SrMg2Zr3N6 (C2/m, monoclinic)
functional: r2SCAN meta-GGA
average distance d_avg from Sr to the 6 nearest atoms: 2.492 angstrom
average distance d_avg from Mg to the 6 nearest atoms: 2.397 angstrom

YZrB4 (P6/mmm, hexagonal)
functional: mBEEF
heat of formation: -0.81 eV/atom

Sn3PtS6Se2 (P3m1, trigonal)
functional: r²SCAN+D3(BJ)
heat of formation: -0.54 eV/atom

WNbCN (Pmma)
functional: OFR2
heat of formation: -0.57 eV/atom

Cd3SnS4 (P4/mmm, tetragonal), on the lattice of Pb3SnS4
functional: HISS
density of states within about 0.2 eV of the Fermi energy: 0.041 states/eV per atom

trigonal BaSi2 (P-3m1), -0.75% biaxial strain in the (10-10) plane
functional: r²SCAN+rVV10+SOC
volume per atom: 25.0 Å^3/atom
experimental value: unstrained BaSi2 (P-3m1): volume = 25.20 Å³/atom (diffraction)

MgAg2SiSe4 (I-42m, tetragonal)
functional: HSE06 hybrid DFT
volume per atom: 25.4 Å^3/atom

Ti6Nb2VZn3 (Cmmm, orthorhombic)
functional: DFT (PBEsol)
density ρ: 6.392 g/cm3
mean nearest-neighbor separation: 2.695 angstrom
cell length a: 4.529 angstrom
lattice constant b: 13.62 angstrom
length of lattice vector c: 6.062 angstrom
average distance d_avg from V to the 8 nearest atoms: 2.692 angstrom

Zr3C2 (R3m, rhombohedral)
functional: optB88-vdW
remark: doubtful: it includes the strain energy of another functional's geometry
heat of formation: -0.83 eV/atom

Zr4PdAu (Cmmm, orthorhombic)
functional: EAM (force field)
bulk modulus K: 124 GPa

La2PdIrMg4 (Amm2)
functional: DFT (PBEsol)
density of states within about 0.2 eV of the Fermi energy: 0.588 states/eV per atom
Hill-averaged shear modulus G_H: 28.51 GPa
Young's modulus E in the Hill approximation: 74.23 GPa
polycrystalline Poisson's ratio ν (Hill average): 0.302
longitudinal sound velocity v_l (polycrystalline): 4.034 km s⁻¹
polycrystalline transverse sound velocity: 2.150 km s⁻¹

dehydroxylated pyrophyllite (Al2Si4O11)
functional: r²SCAN+D3(BJ)
remark: without LO-TO splitting
maximum zone-center phonon frequency (no LO-TO splitting): 1140 cm⁻¹

CdZn2SSe2 (Cm, monoclinic)
functional: r2SCAN meta-GGA
conduction-band effective mass: 0.13 mₑ

Ca2NBr (calcium nitride bromide) (R3m, rhombohedral)
functional: r2SCAN meta-GGA
remark: without LO-TO splitting
maximum zone-center phonon frequency (no LO-TO splitting): 425 cm⁻¹

zinc-blende SiGe (F-43m, cubic), +3% shear strain between [001] and [110]
functional: DFT (PBEsol)
computed energy gap: 0.29 eV
experimental value: Si0.5Ge0.5 (alloy, amorphous): optical gap = 1.43 eV (film, hydrogenated a-Si,Ge:H, about 50 at.% Ge, magnetron sputtered, Tauc plot)

Rb2Pd3Se4 (Fmmm, orthorhombic)
functional: HSE06 hybrid DFT
remark: without LO-TO splitting
maximum zone-center phonon frequency (no LO-TO splitting): 254 cm⁻¹